Computed values

According to GFN1-xTB (tight binding), intermetallic VPd7 in I4/mmm, no. 139 (ε_[110] = +1%, uniaxial) has an atomic volume of 14.9 Å³/atom.
According to HISS, intermetallic Hf2Nb2Cu in I4/mmm, no. 139 has an atomic volume of 18.5 Å³/atom.
According to r²SCAN+rVV10, NaSnAs (sodium tin arsenide) in P6_3mc, no. 186 has an atomic volume of 26.7 Å³/atom.
At the PBEsol level, Li2GeSe2Te in Imm2, no. 44 shows an atomic volume of 25.2 Å³/atom.
According to PBEsol, La2GaSn2Ge (lanthanum gallium tin germanide) in P-6m2, no. 187 has an atomic volume of 25.7 Å³/atom.
At the HSE06+D3(BJ) level, α-AuO2F6 (under an applied pressure of 2 GPa) shows an atomic volume of 12.5 Å³/atom. When AuO2F6 (P-1) at ambient pressure is measured, the volume is 13.06 Å³/atom (diffraction).
At the HSE06+D3(BJ) level, In3GaSe2S2 in R3m shows an atomic volume of 25.5 Å³/atom.
According to AM05, ordered In0.4Ga0.6Sb0.6As0.4 in R3m, no. 160 has an atomic volume of 28.7 Å³/atom.
According to SevenNet-l3i5 (machine-learned potential), Ba2C (barium carbide) in P4/nmm, no. 129 has an atomic volume of 47.9 Å³/atom.
At the PET-MAD-S 1.6 (machine-learned potential) level, Ba2MgSb2 in P-3m1 shows an atomic volume of 39.1 Å³/atom.
At the HSE06 level, intermetallic Ta5Co in Cmmm, no. 65 shows an atomic volume of 17.0 Å³/atom.
At the LDA level, intermetallic W2Ir3Zn in P4/mmm, no. 123 shows an atomic volume of 14.0 Å³/atom.
At the PET-OMat-S (machine-learned potential) level, wurtzite indium mononitride shows an atomic volume of 16.1 Å³/atom. When InN (P63mc) is measured, the volume is 15.39 Å³/atom (diffraction).
At the PET-OMAD-S (machine-learned potential) level, BaTeSe2 in P4mm, no. 99 shows an atomic volume of 30.2 Å³/atom.
At the MACE-MPA-0+D3(BJ) (machine-learned potential) level, HfSnPtSe6 in Cm shows an atomic volume of 23.7 Å³/atom.
At the AM05 level, Li2ScGaS4 (lithium scandium gallium sulfide) in I-4, no. 82 shows an atomic volume of 21.7 Å³/atom.
At the BEEF-vdW level, CuGeSb in P2_13, no. 198 shows an atomic volume of 20.7 Å³/atom.
At the rVV10 level, ordered Ta0.5Nb1.5Se in P4mm, no. 99 shows an atomic volume of 19.8 Å³/atom.
At the optB88-vdW level, YPO2F2 in P-4m2, no. 115 shows an atomic volume of 12.7 Å³/atom.
According to BEEF-vdW, intermetallic MgAl in P4/mmm, no. 123 has an atomic volume of 19.1 Å³/atom.
At the PBEsol level, PbSiTeO6 in P312, no. 149 shows an atomic volume of 13.1 Å³/atom.
According to PBEsol, intermetallic SrMg2AuGa in I4mm, no. 107 has an atomic volume of 23.4 Å³/atom.
At the WC level, SrCa2F6 (strontium calcium fluoride) in P-31m, no. 162 shows an atomic volume of 16.7 Å³/atom.
At the PET-OMat-S (machine-learned potential) level, ordered Cd0.5Zn0.5S in P-4m2, no. 115 (under an applied pressure of 0.5 GPa) shows an atomic volume of 22.8 Å³/atom.
According to PBEsol, Ge3Si7 in Imm2 (-0.5% uniaxial strain along [010]) has an atomic volume of 20.7 Å³/atom.
At the TPSS level, intermetallic CdZrNi2 in P4/mmm, no. 123 shows an atomic volume of 15.7 Å³/atom.
At the MACE-MPA-0 (machine-learned potential) level, intermetallic MnFePtNi3 in P4mm, no. 99 shows an atomic volume of 12.4 Å³/atom.
At the r2SCAN level, ordered In0.25Ga0.5Al0.25As in Cm, no. 8 shows an atomic volume of 24.1 Å³/atom.
At the BEEF-vdW level, Ti2BN in Cmcm, no. 63 shows an atomic volume of 10.2 Å³/atom.
According to r²SCAN+D3(BJ)-ATM, K2Li2TiSe4 (potassium lithium titanium selenide) in C222, no. 21 has an atomic volume of 26.3 Å³/atom.
At the optPBE-vdW level, Pb2CdSnTe4 in P4mm (-1.6% biaxial strain in the (110) plane) shows an atomic volume of 32.8 Å³/atom.
At the r²SCAN+D3(BJ)-ATM+SOC level, BaSrZnGe (barium strontium zinc germanide) in Amm2, no. 38 shows an atomic volume of 31.9 Å³/atom.